Computed values

Q: What does r2SCAN meta-GGA give for the (010) AlLuN₃Sc surface in #44 (6.8 Å film)?
A: The VBM depth below vacuum is 3.7 eV.

Q: What does DFT (PBEsol) give for an ultrathin sheet of AsGe₅P₅Si?
A: The computed maximum bandgap in the neighbourhood of the Fermi energy is 1.534 eV and the computed HOMO-LUMO gap is 1.534 eV.

Q: What does HSE06 hybrid DFT give for an ultrathin sheet of BiSbSe₃ in #160 (3 layers) (remark: doubtful)?
A: The VBM depth below vacuum is 5.5 eV.

Task: estimate the LDA (VWN) result for the (10-10) surface of hcp Mg in P63/mmc (22.0 Å film) (remark: doubtful: it includes the strain energy of another functional's geometry).
Answer: surface energy σ 0.7 J m-2
When Mg (P63/mmc) is measured, the mean surface energy is 0.79 J/m².

Q: What does DFT-LDA give for an ultrathin sheet of Au₂MgS₄Si in #31 (2 layers) (remark: doubtful: it includes the strain energy of another functional's geometry)?
A: The cleavage energy E_cl is 0.4 J m-2.

Q: What does DFT (PBE) give for a neutral missing Hf atom in BaHfS₃ in #140 (30-atom cell, from the pure elements) (remark: doubtful: it includes the strain energy of another functional's geometry)?
A: The ΔE_f is 8.4 eV.

Task: estimate the DFT (PBE) result for Ba₂HfO₆Zr in #123.
Answer: lattice parameter a 5.967 Å, c 4.219 Å, ρ 7.080 g/cm3, average nearest-neighbor distance 2.283 Å and mean nearest-neighbour (NN) distance of oxygen for a coordination number of 2 2.109 Å

Q: What does PBE+D3(BJ) give for the (10-10) surface of wurtzite GaP in P63mc (10.1 Å film)?
A: The electron affinity (EA) is 3.8 eV.
Experimentally, GaP (cubic, F-43m) has an electron affinity of 4 eV.

Task: estimate the DFT (PBE) result for the (001) CCsNO surface in #62 (11.2 Å film).
Answer: computed band gap E_g 4.4 eV

Task: estimate the DFT (PBEsol) result for a neutral missing F atom in FLi (32-atom cell).
Answer: M_tot per cell 1 Bohr magnetons and maximum site-projected spin moment 0.018 Bohr magnetons

Q: What does DFT (PBEsol) give for B₆NP₅ in #8?
A: The computed maximum bandgap in the neighbourhood of the Fermi energy is 1.082 eV and the computed HOMO-LUMO gap is 1.082 eV.

Q: What does r2SCAN meta-GGA give for GeO₈Si₂Sn in #1?
A: The lattice parameter a is 5.005 Å, the b-axis length is 5.021 Å and the c is 7.236 Å.

Q: What does DFT (PBE) give for a neutral Si antisite on the Ta site in AsSiTa in #129 (24-atom cell, from the pure elements)?
A: The ΔE_f is 4.0 eV.

Q: What does rVV10 give for C in #69?
A: The volume is 9 Å³ per atom.
When it is measured, the volume is 8.74 Å³/atom (diffraction).

Task: estimate the DFT (PBEsol) result for a thin (010)-oriented layer of CaF₂ (about 7 Å thick, with Cl for the outermost F).
Answer: average nearest-neighbor distance 2.295 Å, out-of-plane distance between the outermost atoms 7.485 Å and nearest-neighbour distance from a substitution site to the rest of the slab 2.668 Å

Q: What does r2SCAN meta-GGA give for the (100) InNi₂Sb surface in #31 (5.7 Å film)?
A: The electronic density of states near the Fermi level (within about 0.2 eV) is 0.563 states/eV per atom.

Q: What does vdW-DF-cx give for a neutral O self-interstitial in GaInO₆Sc₂ in #146 (40-atom cell, from the pure elements) (remark: doubtful: it includes the strain energy of another functional's geometry)?
A: The ΔE_f is 1.2 eV.

Q: What does r2SCAN meta-GGA give for a neutral missing Ba atom in AcBa₃ in #194 (24-atom cell, Ba-rich)?
A: The ΔE_f is 1.2 eV.

Q: What does DFT-LDA give for an ultrathin sheet of CSeW in #31 (2 layers)?
A: The workfunction is 4.6 eV.

Q: What does DFT (PBEsol) give for the (110) Ni₃Pd surface in #47 (8.3 Å film)?
A: The workfunction is 5.2 eV.

Q: What does DFT-LDA give for B substituting for C in CGeSi₂ in #186 (1 in 8)?
A: The electronic density of states near the Fermi level (within about 0.4 eV) is 0.159 states/eV per atom.

Q: What does PW91 give for BaH₃NO₆Sr in #174?
A: The electron effective mass is 3.12 m0.

Task: estimate the r2SCAN meta-GGA result for a neutral missing Pd atom (next to 2 Pd, 2 Pt and 6 Si) in NiPd₂PtSi₄ in #6 (32-atom cell, from the pure elements).
Answer: ΔE_f 2.2 eV

Q: What does r2SCAN meta-GGA give for the (010) C₃Hf₄N₂Nb surface in #44 (9.0 Å film)?
A: The computed band gap E_g is 0.0 eV.

Task: estimate the PBE+D3(BJ) result for the (112̄0) Al₄InP₅ surface in #160 (5.9 Å film).
Answer: VBM depth below vacuum 5.7 eV

Q: What does SevenNet-l3i5 (machine-learned potential) give for the (0001) surface of Li2MnO2 in P-3m1 (20.9 Å film)?
A: The surface energy σ is 0.5 J m-2.

Task: estimate the rev-vdW-DF2 result for BN in Fmm2 (remark: without LO-TO splitting).
Answer: highest phonon wavenumber at q = 0 (without LO–TO splitting) 1347 1/cm
As measured, BN (hexagonal, AA' stacking, P63/mmc) has a highest zone-centre phonon of 1366 cm⁻¹ (Raman spectroscopy).

Task: estimate the MACE-MPA-0 (machine-learned potential) result for LiGaO2 in Pna21.
Answer: volume 11 Å³ per atom
Measurements on it find a volume of 10.75 Å³/atom (diffraction).

Q: What does DFT (PBEsol) give for the (112̄0) N₂SnZn surface in #156 (3.4 Å film)?
A: The surface energy σ is 1.1 J m-2.

Task: estimate the DFT (PBEsol) result for F₂HfN₂Zr in #115.
Answer: lattice parameter a 3.625 Å and c 5.129 Å

Task: estimate the DFT (PBE) result for HfO₅W in #6 (under +2% of biaxial strain in the (100) plane (on the ordered crystal's own axes)) (remark: doubtful: the average over energy may be far from the value at the Fermi level itself, and can even change the other way).
Answer: electronic density of states near the Fermi level (within about 0.4 eV) 0.067 states/eV per atom

Task: estimate the PET-OMat-S (machine-learned potential) result for GeSi₇ in #35.
Answer: volume 22 Å³ per atom